{"formula": "Na3ThP3O11", "sg": "P-1", "xc": "r2SCAN meta-GGA", "density [g/cm³]": 4.17, "energy above competing phases [meV/atom]": -1, "cohesive energy [eV/atom]": 5.58}
{"formula": "VRbTeO6", "sg": "C2", "xc": "r2SCAN meta-GGA", "formation energy [eV/atom]": -1.9}
{"formula": "Co2HoBaO6", "sg": "R3", "xc": "DFT (PBEsol)", "density [g/cm³]": 7.82, "states at Fermi level [per eV per atom]": 0.92}
{"formula": "Hf2N2IBr", "sg": "Pmm2", "xc": "a calculation of effective masses (r2SCAN on HSE06+D3's structure, without spin-orbit coupling)", "remark": "or more", "electron mass in the heaviest direction [mₑ]": 50}
{"formula": "PbBaS2", "sg": "Pm", "xc": "r2SCAN+rVV10", "formation energy [eV/atom]": -1.6}
{"formula": "Nb2ThSi2C", "sg": "P4/mmm", "xc": "r2SCAN+rVV10", "magnetic moment [μB/atom]": 0.0}
{"formula": "MoNb3K3O12", "sg": "R3m", "xc": "r2SCAN meta-GGA", "density [g/cm³]": 4.49, "cohesive energy [eV/atom]": 5.85}
{"formula": "ZrMgLi3N3", "sg": "R3m", "xc": "r2SCAN meta-GGA", "calculated band gap [eV]": 1.7}
{"formula": "Cu6P2Se", "sg": "I4/mmm", "xc": "r2SCAN meta-GGA", "density [g/cm³]": 6.71, "energy above competing phases [meV/atom]": 24, "cohesive energy [eV/atom]": 3.74, "states at Fermi level [per eV per atom]": 0.35}
{"formula": "Mo3KS3", "sg": "P63/m", "xc": "DFT (PBEsol)", "magnetic moment [μB/atom]": 0.0}
{"formula": "BaGe3", "sg": "P63/mmc", "xc": "DFT (PBEsol)", "calculated band gap [eV]": 0.0, "observed": "band gap = 0 eV (P63/mmc, a metal, no gap)"}
{"formula": "BeGeN2", "sg": "Pmc21", "xc": "DD-r2SCANH with spin-orbit coupling", "excess of the least direct gap over the band gap by DD-r2SCANH [eV]": 0.00}
{"formula": "AgSrP", "sg": "P63/mmc", "xc": "strained cells' levels (r2SCAN, without spin-orbit coupling)", "electrons' deformation potential [eV]": 3.2}
{"formula": "K3InF6", "sg": "R-3", "xc": "r2SCAN meta-GGA", "electronic permittivity": 1.95, "lowest optical vibration at Γ [cm⁻¹]": 61, "highest vibration at Γ, with the longitudinal shift [cm⁻¹]": 492, "mean frequency of the polar vibrations [cm⁻¹]": 115}
{"formula": "CuRaP", "sg": "P63/mmc", "xc": "r2SCAN+rVV10", "formation energy [eV/atom]": -0.8}
{"formula": "NaTlO", "sg": "Cm", "xc": "r2SCAN+rVV10", "change of the mean refractive index with pressure [10⁻³ per GPa]": 58.70, "largest acousto-optic figure of merit for longitudinal sound [10⁻¹⁵ s³/kg]": 154.64, "largest Brillouin figure n⁷p²/ρv [10⁻⁹ m² s/kg]": 1107.1}
{"formula": "LuCa2AsO6", "sg": "R-3", "xc": "r2SCAN, of the electrons alone, at long wavelengths", "refractive index": 1.964, "birefringence": 0.034}
{"formula": "Hg2BaI2", "sg": "P-3m1", "case": "element: Ba", "xc": "r2SCAN+rVV10, harmonic", "frequency of the lowest optical phonon at the zone's centre by r2SCAN with dispersion forces (negative if imaginary) [cm⁻¹]": 19, "highest phonon at Γ without the LO shift by r2SCAN [cm⁻¹]": 108, "lowest phonon among the waves that double the cell (negative if imaginary) by r2SCAN [cm⁻¹]": -18, "most imaginary phonon (negative, or 0 if there is none) by r2SCAN [cm⁻¹]": -18, "top of the phonon spectrum by r2SCAN [cm⁻¹]": 122}
{"formula": "SbAsI3Br3", "sg": "R3", "xc": "r2SCAN+rVV10", "formation energy [eV/atom]": -0.4}
{"formula": "CsBrF", "sg": "I4/mmm", "xc": "HSE06 hybrid DFT", "calculated least direct gap [eV]": 3.93}
{"formula": "La4Bi3", "sg": "I-43d", "xc": "a learned potential, quasi-harmonic to first order, on a structure that the potential relaxed and DFT didn't", "thermal expansion along c at 300 K by a learned potential [10⁻⁶/K]": 11.1}
{"formula": "Pb2SeBr2", "sg": "Pnma", "xc": "r2SCAN+rVV10", "lowest optical vibration at Γ [cm⁻¹]": 18, "highest vibration at Γ, with the longitudinal shift [cm⁻¹]": 167, "mean frequency of the polar vibrations [cm⁻¹]": 41}
{"formula": "zinc-blende LiI", "sg": "F-43m", "xc": "r2SCAN+rVV10", "remark": "without LO-TO splitting", "highest zone-center phonon [cm-1]": 272, "observed": "LiI (Fm-3m): highest zone-centre phonon = 144 cm⁻¹ (film, far-infrared transmission)"}
{"formula": "tin(II) sulfide", "sg": "Ama2", "xc": "r2SCAN meta-GGA", "density-of-states mass of the electrons [mₑ]": 0.38, "electron mass in the lightest direction [mₑ]": 0.08, "electron mass in the heaviest direction [mₑ]": 0.90, "electrons' distance to the next band at their edge [eV]": 3.31, "density-of-states mass of the holes [mₑ]": 0.31, "hole mass in the lightest direction [mₑ]": 0.07, "observed": "SnS (orthorhombic, Pnma): electron mass = 0.45 m_e (density-of-states), hole mass = 0.95 m_e (density-of-states)"}
{"formula": "half-Heusler LiZnAs", "sg": "F-43m", "xc": "HSE06, on the structure from r2SCAN", "electronic permittivity in HSE06": 11.69}
{"formula": "BaLu2F8", "sg": "C2/m", "xc": "HSE06 hybrid DFT", "calculated least direct gap [eV]": 9.60}
{"formula": "α-Pt3Nb", "xc": "DFT (PBE)", "density [g/cm³]": 17.67, "energy above competing phases [meV/atom]": -81, "cohesive energy [eV/atom]": 6.57, "states at Fermi level [per eV per atom]": 0.63}
{"formula": "stannic oxide", "sg": "C2/m", "case": "temperature: 300", "xc": "r2SCAN meta-GGA", "lattice thermal conductivity in its best direction at 300 K by the Boltzmann equation in r2SCAN [W/(m K)]": 48.07, "lattice thermal conductivity in r2SCAN at 300 K in the worst direction [W/(m K)]": 15.38, "ratio of the lattice thermal conductivity in r2SCAN at 300 K in the best direction to that in the worst": 3.1, "mean lattice thermal conductivity with one isotope of each element at 300 K by the Boltzmann equation in r2SCAN [W/(m K)]": 29.11, "mean width of the phonons, as a share of their frequency, in r2SCAN at 300 K [%]": 0.8, "share of the lattice thermal conductivity that is tunnelling between modes at 300 K by the Boltzmann equation in r2SCAN [%]": 1}
{"formula": "KIr2As2", "sg": "I4/mmm", "xc": "r2SCAN meta-GGA", "lowest optical vibration at Γ [cm⁻¹]": 98, "highest vibration at Γ, without the longitudinal shift [cm⁻¹]": 261}
{"formula": "NaHF2", "sg": "I4/mcm", "xc": "r2SCAN meta-GGA", "electronic permittivity": 1.85, "lowest optical vibration [cm⁻¹]": 113, "highest vibration at Γ, with the longitudinal shift [cm⁻¹]": 1807, "frequency of Na in step with its own copies [cm⁻¹]": 189}
{"formula": "Cs3CuPdS4", "sg": "Cmc21", "xc": "r2SCAN meta-GGA", "volume [Å³/atom]": 31}
{"formula": "caesium niobate", "sg": "P21/c", "xc": "r2SCAN meta-GGA", "calculated Kane energy of the transition across the least direct gap [eV]": 0.06}